First-principles data

Within r2SCAN, Va_S^× in Sn4SSeTe2 in P2/m, No. 10 (-1.5% biaxial strain in the (001) plane of the ordered structure, 32-atom supercell, referenced to the pure elements) (remark: doubtful: it includes the strain energy of another functional's geometry) is found to have a ΔE_f of 2.2 eV.
Within HSE06, the (100) surface of Sr2Ca2Bi2O in Imm2 (4.8 Å film) is found to have a calculated minimum direct band gap of 0.973 eV.
Within PBEsol, a neutral Pb vacancy in alpha-PbO2 in Pbcn (24-atom cell, Pb-rich) is found to have a ΔE_f of 9.8 eV.
The (100) facet of IrPdSi2 in Pmn21, No. 31 (5.2 Å thick film) was studied in LDA, where its E_vac − E_F equals 4.9 eV.
A neutral Ta interstitial in Li5TaO5 in C2/m (33-atom cell) was studied in r2SCAN (remark: doubtful), where its total spin magnetic moment of the cell equals 1 Bohr magnetons.
An isolated sheet of 1T-tin(IV) sulfide (4L) was studied in PBE+D3(BJ), where its mean nearest-neighbor separation equals 2.584 Å, its thickness d from the bottommost to the topmost atom equals 20.47 Å and its average interlayer spacing equals 5.834 Å.
half-Heusler niobium iron antimonide was studied in r2SCAN, where its V/N equals 17 Å3/atom.
Th3ScAs4 in Pm-3m, No. 221 was studied in r2SCAN, where its E_form equals -1.5 eV per atom.
Measurements on CoSi2 (Fm-3m) find a work function of 4.55 eV (polycrystal). The (111) facet of CaF2-type cobalt disilicide (12.3 Å thick film) was studied in PBEsol, where its E_vac − E_F equals 5.1 eV.
HfZrCo2Ni2Si4 in C2/m, No. 12 was studied in SevenNet-l3i5 (machine-learned potential), where its E_form equals -0.8 eV per atom.
aluminium metaphosphate in Cc, No. 9 was studied in PBE+D3, where its m_h* (harmonic average over directions) equals 4.342 mₑ.
Within PBE+D3(BJ), an isolated sheet of NaTiWO4 in P3m1, No. 156 (1-layer) is found to have a mean nearest-neighbor separation of 2.071 Å, a thickness d from the bottommost to the topmost atom of 8.081 Å and a lattice constant a of 2.887 Å.
Na4MgTe2Cl2 in I4/mmm was studied in r2SCAN (remark: without LO-TO splitting), where its highest phonon wavenumber at q = 0 (without LO–TO splitting) equals 299 cm⁻¹.
Experiment gives TiO2 (P42/mnm) a smallest direct gap of 3.2 eV (rutile). rutile titania in P42/mnm, No. 136 was studied in PBE0+D3(BJ)-ATM, where its calculated minimum direct band gap equals 4.144 eV.
Within PBEsol, the (10-10) facet of wurtzite zinc(II) sulfide in P63mc, No. 186 (9.8 Å thick film) is found to have a surface energy γ of 0.5 J m-2.
The (110) facet of LiCa2Mg in Fm-3m, No. 225 (5.6 Å thick film) was studied in PBE, where its E_vac − E_F equals 2.8 eV.
Within r2SCAN+rVV10, a neutral S vacancy (site 2 of 3) in TaMoS3Se in P3m1 (24-atom cell, from the pure elements) (remark: doubtful: it includes the strain energy of another functional's geometry) is found to have a ΔE_f of 3.5 eV.
Ga substituting for Al (site 2 of 4) in TiTaAl4 in Amm2 (1 in 24) was studied in PBEsol, where its density of states within about 0.4 eV of the Fermi energy equals 0.433 states/eV per atom.
Experimentally, SiO2 (phase not stated) has an electron affinity of 0.9 eV. Within HSE06@PBE, the (0001) facet of α-quartz silicon dioxide (9.1 Å thick film) is found to have a conduction band minimum below the vacuum level of 4.0 eV.
Within PBE, the (100) facet of PdNi in Pmmn, No. 59 (8.1 Å thick film) is found to have a magnetic moment of 0.6 μ_B/atom.
Sn_Al in AlGa3As4 in Pm-3m, No. 221 (1 in every 4 substituted) was studied in PBEsol, where its lattice constant a equals 5.324 Å, its average distance from the dopant site to its 6 nearest neighbors equals 2.783 Å and its volumetric strain based on volume per atom equals 1.943 %.
Within LDA, Si_Ge in a sheet of Al2PbGeI2 (1 in every 4 substituted) (remark: doubtful) is found to have an E_vac − E_F of 4.3 eV.
In the lab, BaAl2B2O7 (R32) shows an optical gap of 6.19 eV. BaAl2B2O7 in R32, No. 155 was studied in HSE06, where its calculated bandgap energy equals 6.3 eV.
Within PBEsol, the (10-11) surface of CaAl2Si2-type BaCd2As2 in P-3m1 (6.9 Å film) is found to have a conduction band minimum below the vacuum level of 3.6 eV.
The (10-11) facet of CaZn2As2 in P-3m1, No. 164 (12.9 Å thick film) was studied in r2SCAN+rVV10 (remark: doubtful: it includes the strain energy of another functional's geometry), where its surface energy γ equals 1.0 J m-2.
The (11-20) facet of MgCdTe2 in R3m, No. 160 (7.0 Å thick film) was studied in PET-OMAD-S (machine-learned potential), where its surface energy γ equals 0.3 J m-2.
Within LDA, WMoN2 in Pnnm is found to have a V/N of 10 Å3/atom.
Within HSE06@PBE, W_Mo (next to 2 S, 1 Se and 3 Te) in a sheet of Mo4SeS3Te4 (1 in every 16 substituted) is found to have a calculated maximum gap around the Fermi energy of 1.800 eV and a calculated E_LUMO − E_HOMO of 1.800 eV.
Within r2SCAN, Nb_Hf (next to 1 S and 5 Se) in a sheet of Hf2ZrS2Se4 (1 in every 6 substituted) (remark: doubtful: it includes the strain energy of another functional's geometry) is found to have a ΔE_sub of 2.3 eV.
Within PBEsol, the (10-10) facet of Mg2ZnO3 in P-3m1, No. 164 (10.4 Å thick film) (remark: doubtful: the gap is so narrow that the bands may be crossed or inverted) is found to have a calculated minimum direct band gap of 0.094 eV.
The (110) surface of zinc-blende CdS in F-43m (4.1 Å film) was studied in PET-OMat-S (machine-learned potential), where its surface energy γ equals 0.3 J m-2.
Sn2GeSi in R3m, No. 160 was studied in PET-OMAD-S (machine-learned potential), where its G_Hill equals 27.39 GPa, its polycrystalline Young's modulus (Hill) equals 70.27 GPa, its elastic modulus C11 equals 95.42 GPa, its elastic modulus C12 equals 35.90 GPa, its elastic modulus C13 equals 30.21 GPa and its elastic modulus C33 equals 101.1 GPa.